We ran LDA on HfTa2VO8 (C222) (at 12 GPa) and found that its net moment is 0.21 μB per atom.
When rhombohedral Sr3Ta2O8 (No. 166) (uniaxial strain ε = +2% along [1-100]) is calculated with PBEsol, the volume is 15.8 Å³ per atom.
When cubic MgZrRuRh (No. 215) is calculated with r2SCAN+rVV10, the theoretical band gap is 0.00 eV.
When orthorhombic Cs3NbO4 (No. 44) is calculated with HSE06, the theoretical band gap is 4.78 eV.
When Y2Pt4PbGa (P-3m1) is calculated with OFR2, the density of states within about 0.2 eV of the Fermi level is 0.551 states/eV per atom.
When monoclinic Y2Ag2In3 (No. 12) is calculated with HSE06, the volume is 23.6 Å³ per atom.
We ran LDA on orthorhombic Ag3NbSeTe3 (No. 46) (Cm-ordered, unlike-pair fraction 42%) (remark: doubtful) and found that its mean electron mass is 1.02 electron masses.
When Ca2LuAu7P3 (I-4m2) is calculated with MACE-MPA-0 (machine-learned potential) (remark: without LO-TO splitting), the top optical phonon is 281 cm⁻¹.
We ran AM05 on cubic Ba2CoOsO6 (No. 225) (remark: not the ground state) and found that its net moment is 0.41 μB per atom.
We ran HSE06 on tetragonal NaLiBeGeSe4 (No. 82) (uniaxial strain ε = +0.5% along [001]) and found that its theoretical band gap is 3.11 eV.
We ran r2SCAN+D3(BJ) on Nb3Se2 (I4/mmm) (+2% biaxial strain in the (001) plane) and found that its lattice constant a is 3.461 Å, its lattice constant c is 16.50 Å, its density is 7.340 g/cm³, its mean distance to the nearest neighbour is 2.716 Å, its shortest distance from Se to its first shell of neighbours is 2.711 Å and its longest distance from Se to its first shell of neighbours is 2.738 Å.
When rutile WO2 (P42/mnm) (+1% biaxial strain in the (100) plane) is calculated with SCAN, the theoretical band gap is 0.00 eV.
When rhombohedral zinc telluride (No. 166) is calculated with HSE06+D3(BJ), the volume is 26.3 Å³ per atom. Experiment gives ZnTe (F-43m) a volume of 28.22 Å³/atom (diffraction).
We ran SevenNet-l3i5 (machine-learned potential) on tetragonal SrCuO2 and found that its volume is 13.6 Å³ per atom.
When tetragonal Cd2SSe (No. 123) is calculated with LDA, the density of states within about 0.2 eV of the Fermi level is 0.248 states/eV per atom and the mean Fermi velocity is 3.624 10⁵ m/s.
We ran HSE06+BSE on C2H8ClNOGe (P-1) and found that its binding energy of the lowest direct exciton is 1.415 eV, its energy of the lowest bright exciton is 4.021 eV and its refractive index at 589 nm with excitons is 1.709.
When trigonal KCdInCl6 (No. 149) is calculated with PET-MAD-S 1.6+D3(BJ) (machine-learned potential) (remark: without LO-TO splitting), the top optical phonon is 276 cm⁻¹.
We ran r²SCAN on monoclinic HfPdNi2Si4 (No. 6) (+2.4% axial strain along [001] at fixed cross-section) (remark: doubtful: it relaxed to a cell whose proportions differ from the given one's by over 8%) and found that its density of states within about 0.2 eV of the Fermi level is 0.372 states/eV per atom, its energy relative to the unstrained cell is 4.199 meV/atom and its uniaxial stress, positive in tension is 4.271 GPa.
We ran r2SCAN+D3(BJ) on monoclinic C8H4Cl2N2 (No. 15) (at 2 GPa) and found that its theoretical band gap is 2.46 eV.
When monoclinic SnMo2S8 (No. 12) is calculated with HSE06, the theoretical band gap is 0.00 eV.
When 2H-germanium ([0001]–[1-100] shear strain: +3%) is calculated with r²SCAN, the energy relative to the unstrained cell is 2.839 meV/atom and the shear stress is 1.316 GPa.
When rhombohedral COTe (No. 160) is calculated with HSE06+D3, the volume is 30.2 Å³ per atom.
When perovskite yttrium scandate is calculated with TASK, the median energy of the optical transitions is 9.925 eV.
We ran DSH on rhombohedral KClF6 (No. 166) and found that its theoretical band gap is 7.04 eV.
We ran r²SCAN on ZrTi2Pt (Ama2) and found that its density of states within about 0.2 eV of the Fermi level is 1.199 states/eV per atom.
We ran MS0 on monoclinic Ga4N2PSb (No. 8) (remark: doubtful: it includes the strain energy of another functional's geometry) and found that its energy of formation is 0.21 eV per atom.
We ran LDA on tetragonal Ti2Co (No. 139) (uniaxial strain ε = -1.2% along [110]) and found that its density of states within about 0.2 eV of the Fermi level is 0.940 states/eV per atom, its mean Fermi velocity is 2.585 10⁵ m/s and its largest spin moment on one atom is 0.000 μB.
We ran r²SCAN on 6H-silicon carbide (No. 186) (P63mc starting geometry (form 1)) and found that its theoretical smallest direct gap is 3.543 eV. When SiC (3C, F-43m) is measured, the smallest direct gap is 6.0 eV (298 K).
When PbCdSnTe3 (P3m1) (+3.6% biaxial strain in the (0001) plane, other dimensions held) is calculated with HSEsol, the theoretical smallest direct gap is 1.082 eV.
When orthorhombic Pt5Zn3 (No. 55) (at the lattice parameters of Pt5Al3) is calculated with r2SCAN+SOC, the density of states within about 0.4 eV of the Fermi level is 0.508 states/eV per atom.
We ran PET-OMat-S (machine-learned potential) on orthorhombic Mn3NiAl4 (No. 69) and found that its elastic Debye temperature is 497.8 K.
When tetragonal La2Rh4PdBi3 (No. 115) is calculated with MACE-MPA-0 (machine-learned potential), the elastic constant C44 is 21.29 GPa, the Poisson's ratio (Hill average) is 0.397, the longitudinal speed of sound in a polycrystal is 3.316 km/s, the transverse speed of sound in a polycrystal is 1.371 km/s and the elastic Debye temperature is 163.7 K.